Computed values

At the vdW-DF-cx level, AuI (#138) shows a cell volume per atom of 31.0 Å^3/atom. Experiment gives it a volume of 32.48 Å³/atom (diffraction).